Simulation summary

r2SCAN gives Li2 O4 Rb1 Ta1 (Ama2) an average volume per atom of 14.8 A^3/atom.
Experimentally, H1 Li1 S1 (Ama2) has a volume of 15.90 Å³/atom (diffraction). r2SCAN predicts that H1 Li1 S1 (Pnma) has an average volume per atom of 15.7 A^3/atom.
r2SCAN predicts that Cu1 O4 Tl1 Y2 (R3̄m) has an average volume per atom of 16.2 A^3/atom.
PBE gives N4 Si2 Zr1 (Imma) an average volume per atom of 10.3 A^3/atom.
r2SCAN gives Cd1 Cu1 Pd2 (Fm3̄m) an average volume per atom of 15.1 A^3/atom.
r2SCAN gives Hg1 Pd1 S4 V2 (C2/m) (no spin) an average volume per atom of 17.7 A^3/atom.
When Ba2MgWO6 (Fm-3m) is measured, the volume is 13.35 Å³/atom (diffraction). HSE06 gives double perovskite Ba2MgWO6 (Fm-3m) an average volume per atom of 13.3 A^3/atom.
r2SCAN gives B4 Ce2 Co9 U4 (P6/mmm) an average volume per atom of 12.9 A^3/atom.
As measured, ZrCo3B2 (P6/mmm) has a volume of 10.39 Å³/atom (diffraction). PBE gives ZrCo3B2 (P6/mmm) an average volume per atom of 10.3 A^3/atom.
rev-vdW-DF2 gives Cl2 Ge1 (Pnma) an average volume per atom of 24.9 A^3/atom.
When VH2 (Fm-3m) is measured, the volume is 6.49 Å³/atom (diffraction). r2SCAN gives VH2 (I4/mmm) an average volume per atom of 6.6 A^3/atom.
As measured, MnO2 (P42/mnm) has a volume of 9.26 Å³/atom (diffraction). r2SCAN predicts that MnO2 (P42/m) has an average volume per atom of 13.7 A^3/atom.